Computed values

At the AM05 level, the barium cadmium antimonide BaCd2Sb2 (No. 164) (remark: doubtful) shows a near-Fermi-level density of states (DOS, window half-width ≈ 0.2 eV) of 0.034 states/eV per atom.

At the r²SCAN level, TaMo (Pm-3m) shows a near-Fermi-level density of states (DOS, window half-width ≈ 0.2 eV) of 0.615 states/eV per atom, a mean Fermi velocity ⟨v_F⟩ of 7.638 10⁵ m/s, a directionally averaged bare plasma frequency of 8.023 eV and a product of resistivity and electron mean free path, averaged over directions of 6.952 10⁻¹⁶ Ω m².

According to PBE, the titanium tungsten germanide TiWGe4 (No. 123) has a near-Fermi-level density of states (DOS, window half-width ≈ 0.2 eV) of 0.375 states/eV per atom.

According to r²SCAN, fluorite-type PtGa2 (No. 225) (+2.25% shear, axes [110] and [001]) has a near-Fermi-level density of states (DOS, window half-width ≈ 0.2 eV) of 0.358 states/eV per atom, a mean Fermi velocity ⟨v_F⟩ of 11.17 10⁵ m/s, a directionally averaged bare plasma frequency of 8.475 eV, a product of resistivity and electron mean free path, averaged over directions of 8.149 10⁻¹⁶ Ω m², a total energy per atom referenced to zero strain of 1.024 meV per atom and a τ_shear of 0.729 GPa.

In experiments on TiSi2 (Fddd), the plasma energy is 4.2 eV (Drude fit to optical constants). At the PBEsol level, C54-TiSi2 shows a near-Fermi-level density of states (DOS, window half-width ≈ 0.2 eV) of 0.364 states/eV per atom, a directionally averaged bare plasma frequency of 5.166 eV and a product of resistivity and electron mean free path, averaged over directions of 12.09 10⁻¹⁶ Ω m².

According to r²SCAN, WNbGeSi3 (P4mm) has a near-Fermi-level density of states (DOS, window half-width ≈ 0.2 eV) of 0.225 states/eV per atom, a Hill-averaged shear modulus G_H of 164.7 GPa, a modulus of elasticity (Hill average) of 385.7 GPa, a second-order elastic constant C11 of 331.2 GPa, a second-order elastic constant C12 of 135.6 GPa and a second-order elastic constant C13 of 96.58 GPa.

According to vdW-DF-cx, the tantalum niobium molybdenum carbide TaNbMoC2 (No. 160) (fixed ZrNbMoC2 cell) has a near-Fermi-level density of states (DOS, window half-width ≈ 0.2 eV) of 0.572 states/eV per atom.

According to PBE, α-Ge ((001) in-plane biaxial strain of +1.5%) (remark: doubtful) has a near-Fermi-level density of states (DOS, window half-width ≈ 0.2 eV) of 0.036 states/eV per atom.

At the r²SCAN level, Zr2Si (I4/mcm) shows a near-Fermi-level density of states (DOS, window half-width ≈ 0.2 eV) of 0.440 states/eV per atom.

According to PBEsol, the titanium carbide TiC2 (No. 191) has a near-Fermi-level density of states (DOS, window half-width ≈ 0.2 eV) of 0.338 states/eV per atom and a mean Fermi velocity ⟨v_F⟩ of 5.017 10⁵ m/s.

At the PBEsol level, the yttrium boride Y2B (No. 166) shows a near-Fermi-level density of states (DOS, window half-width ≈ 0.2 eV) of 1.786 states/eV per atom, a mean Fermi velocity ⟨v_F⟩ of 1.805 10⁵ m/s, a directionally averaged bare plasma frequency of 3.216 eV, a bare in-plane plasma frequency ω_p,ab of 3.531 eV, a Drude plasma energy ħω_p along the c axis of 2.467 eV and a product of resistivity and electron mean free path, averaged over directions of 10.34 10⁻¹⁶ Ω m².

In the lab, unstrained Au (Fm-3m) shows a plasma energy of 8.7 eV. According to r²SCAN, Au (No. 225) ((110) in-plane biaxial strain of +1.5%) has a near-Fermi-level density of states (DOS, window half-width ≈ 0.2 eV) of 0.271 states/eV per atom, a mean Fermi velocity ⟨v_F⟩ of 14.25 10⁵ m/s, a directionally averaged bare plasma frequency of 9.091 eV, a product of resistivity and electron mean free path, averaged over directions of 8.602 10⁻¹⁶ Ω m² and a mean in-plane stress σ_∥ (positive = tensile) of 2.151 GPa.

According to rev-vdW-DF2, the calcium germanide CaGe2 (No. 166) (fixed CaSi2 cell) has a near-Fermi-level density of states (DOS, window half-width ≈ 0.2 eV) of 0.221 states/eV per atom and a mean Fermi velocity ⟨v_F⟩ of 4.567 10⁵ m/s.

In experiments on RuO2 (P42/mnm), the plasma energy is 5.22 eV (Drude term of Drude-Lorentz fit, bulk) and the plasma energy is 3.16 eV (in the basal plane, for light polarised along a, at 10 K and at room temperature, from optical reflectivity, on a single crystal). According to PBEsol, rutile RuO2 has a near-Fermi-level density of states (DOS, window half-width ≈ 0.2 eV) of 0.559 states/eV per atom, a directionally averaged bare plasma frequency of 3.650 eV, a bare in-plane plasma frequency ω_p,ab of 3.649 eV, a Drude plasma energy ħω_p along the c axis of 3.652 eV, a product of resistivity and electron mean free path, averaged over directions of 11.65 10⁻¹⁶ Ω m² and a product of resistivity and electron mean free path in the ab plane of 11.91 10⁻¹⁶ Ω m².

According to WC, hexagonal close-packed Zn has a near-Fermi-level density of states (DOS, window half-width ≈ 0.2 eV) of 0.199 states/eV per atom and a mean Fermi velocity ⟨v_F⟩ of 13.42 10⁵ m/s.

At the revPBE level, VGeSi (No. 107) (fixed WGeSi cell) shows a near-Fermi-level density of states (DOS, window half-width ≈ 0.2 eV) of 0.443 states/eV per atom and a mean Fermi velocity ⟨v_F⟩ of 4.795 10⁵ m/s.

At the PBE level, SrAlSi (P-6m2) shows a near-Fermi-level density of states (DOS, window half-width ≈ 0.2 eV) of 0.421 states/eV per atom and a mean Fermi velocity ⟨v_F⟩ of 5.739 10⁵ m/s.

At the RPBE level, NiGa2 (P-3m1) shows a near-Fermi-level density of states (DOS, window half-width ≈ 0.2 eV) of 0.480 states/eV per atom.

According to LDA, L1₂-ordered AgPt3 has a near-Fermi-level density of states (DOS, window half-width ≈ 0.2 eV) of 0.850 states/eV per atom and a mean Fermi velocity ⟨v_F⟩ of 4.161 10⁵ m/s.

According to PBEsol, Li2RhIn (F-43m) has a near-Fermi-level density of states (DOS, window half-width ≈ 0.2 eV) of 0.353 states/eV per atom, a mean Fermi velocity ⟨v_F⟩ of 7.587 10⁵ m/s, a Hill-averaged shear modulus G_H of 27.51 GPa, a modulus of elasticity (Hill average) of 74.07 GPa, a second-order elastic constant C11 of 94.72 GPa and a second-order elastic constant C12 of 72.88 GPa.

At the r²SCAN level, the scandium gold germanide ScAuGe (No. 186) (remark: doubtful) shows a near-Fermi-level density of states (DOS, window half-width ≈ 0.2 eV) of 0.136 states/eV per atom.

In the lab, unstrained Li (Im-3m) shows a plasma energy of 6.4 eV (by fitting optical data) and a plasma energy of 6.4 eV (Drude fit to optical data). At the PBEsol level, Li (No. 229) ((111) in-plane biaxial strain of -1.5%) shows a near-Fermi-level density of states (DOS, window half-width ≈ 0.2 eV) of 0.480 states/eV per atom, a mean Fermi velocity ⟨v_F⟩ of 8.331 10⁵ m/s, a directionally averaged bare plasma frequency of 6.765 eV, a bare in-plane plasma frequency ω_p,ab of 6.795 eV, a Drude plasma energy ħω_p along the c axis of 6.706 eV and a product of resistivity and electron mean free path, averaged over directions of 9.277 10⁻¹⁶ Ω m².

At the revPBE level, B2 YCu shows a near-Fermi-level density of states (DOS, window half-width ≈ 0.2 eV) of 0.600 states/eV per atom and a mean Fermi velocity ⟨v_F⟩ of 5.721 10⁵ m/s.

At the PBE level, Mo3Al intermetallic (No. 221) shows a near-Fermi-level density of states (DOS, window half-width ≈ 0.2 eV) of 0.802 states/eV per atom, a mean Fermi velocity ⟨v_F⟩ of 4.386 10⁵ m/s, a second-order elastic constant C11 of 193.6 GPa, a second-order elastic constant C12 of 222.9 GPa and a second-order elastic constant C44 of 78.27 GPa.